Simulation summary

| Formula | Space group | Case | Functional | Remark | Result | expt. |
|---|---|---|---|---|---|---|
| La<sub>2</sub>Se<sub>2</sub>S | Pnma | - | HSE06 | - | net magnetic moment μ 0.00 μB/atom | - |
| YFe<sub>2</sub>S<sub>4</sub> | P-1 | - | r2SCAN | - | net magnetic moment μ 0.00 μB/atom | - |
| MgNiTe | F-43m | - | r2SCAN | - | mass density 6.29 g/cc; formation energy ΔE<sub>cp</sub> relative to the most competing phases 217 meV/atom; atomisation energy per atom 3.37 eV/atom; density of states at the Fermi energy 0.01 per eV per atom | - |
| RbAg<sub>4</sub>As<sub>2</sub> | R-3m | - | r2SCAN | - | mean atomic volume 23.3 Å³ per atom | - |
| URhGe | Pnma | - | r2SCAN | - | largest atom-resolved magnetic moment 2.04 μB; net magnetization 0.00 T; magnitude of the spin polarisation P at the Fermi energy 0.0 % | ordered moment 0.4 μB (orthorhombic TiNiSi type, for U), saturation moment per atom 0.13 μB |
| ThRhGe | Pnma | - | r2SCAN | - | mean atomic volume 20.4 Å³ per atom | - |
| AcPdGe3 | I4mm | - | r2SCAN | - | mass density 8.65 g/cc; atomisation energy per atom 4.55 eV/atom; density of states at the Fermi energy 0.224 per eV per atom | - |
| Ni<sub>4</sub>MnO<sub>5</sub> | I4/m | - | r2SCAN+U | - | mean atomic volume 9.5 Å³ per atom | - |
| MgSiO<sub>2</sub>(OH)<sub>2</sub> | Pm | - | HSE06+D3 | - | ΔH<sub>f</sub> -2.19 eV/atom | - |
| Ni<sub>3</sub>TeO<sub>6</sub> | P1 | - | r2SCAN+U | - | mean atomic volume 10.6 Å³ per atom | Ni3TeO6 (R3): volume 10.37 Å³/atom (292 K, diffraction) |
| FeOsCl<sub>8</sub> | Immm | - | r2SCAN+U+rVV10 | - | net magnetic moment μ 0.00 μB/atom | - |
| Li<sub>6</sub>Mn<sub>7</sub>O<sub>16</sub> | C2/m | - | r2SCAN+U | - | mass density 3.91 g/cc; formation energy ΔE<sub>cp</sub> relative to the most competing phases 94 meV/atom | - |
| CsEuBr<sub>3</sub> | Pnma | - | r2SCAN+rVV10 | the magnetic order is undecided | largest atom-resolved magnetic moment 6.89 μB; net magnetization 0.42 T; lowest energy among non-FM spin configurations, referenced to FM 1 meV per magnetic atom | - |
| orthorhombic LiCuVO<sub>4</sub> | - | - | r2SCAN | - | largest atom-resolved magnetic moment 0.67 μB; net magnetization 0.00 T; lowest energy among non-FM spin configurations, referenced to FM -3 meV per magnetic atom | ordered moment 0.31 μB (for Cu, by neutron diffraction, on a single crystal), saturation moment per atom 0.1643 μB (single crystal, in a saturating field, along c, 1.3 K, pulsed-field magnetisation) |
| Li<sub>2</sub>Ba<sub>3</sub>C<sub>6</sub>S<sub>4</sub> | R-3m | - | r2SCAN+rVV10 | - | ΔH<sub>f</sub> -1.19 eV/atom | - |
| Li3Si | P63/mmc | - | r2SCAN | - | net magnetic moment μ 0.00 μB/atom | - |
| LuCrF5 | P4/mmm | - | r2SCAN | - | ΔH<sub>f</sub> -3.58 eV/atom | - |
| Cu<sub>2</sub>TiCl<sub>6</sub> | R-3 | - | r2SCAN | - | ion-clamped dielectric constant (r²SCAN) 7.18 | - |
| Y<sub>3</sub>Cu<sub>2</sub>Al<sub>7</sub> | R-3m | - | r2SCAN | - | mass density 4.41 g/cc; formation energy ΔE<sub>cp</sub> relative to the most competing phases -8 meV/atom; atomisation energy per atom 4.31 eV/atom; density of states at the Fermi energy 0.40 per eV per atom | - |
| ScNiAs | P6<sub>3</sub>/mmc | spin-paired calculation | r2SCAN | - | mean atomic volume 15.8 Å³ per atom | - |
| Tl<sub>4</sub>ZrO<sub>4</sub> | Pnnm | spin-paired calculation | r2SCAN+rVV10 | - | mass density 8.82 g/cc; atomisation energy per atom 4.65 eV/atom | - |
| LiNiRhF<sub>6</sub> | P4<sub>2</sub>nm | - | PBE | - | largest atom-resolved magnetic moment 1.62 μB; net magnetization 0.00 T; lowest energy among non-FM spin configurations, referenced to FM -3 meV per magnetic atom | - |
| CoRh<sub>2</sub>Pt<sub>2</sub> | I4/mmm | - | r2SCAN | the magnetic order is undecided | net magnetic moment μ 0.00 μB/atom | - |
| monazite-type CaSO<sub>4</sub> | - | - | r2SCAN | - | mass density 3.17 g/cc; formation energy ΔE<sub>cp</sub> relative to the most competing phases 14 meV/atom; atomisation energy per atom 5.11 eV/atom | CaSO4 (Cmcm): cohesive energy 2887.8 kJ/mol (298 K, standard enthalpy of atomisation); CaSO4 (anhydrite, Cmcm): density 2.95 g/cm³ (298 K) |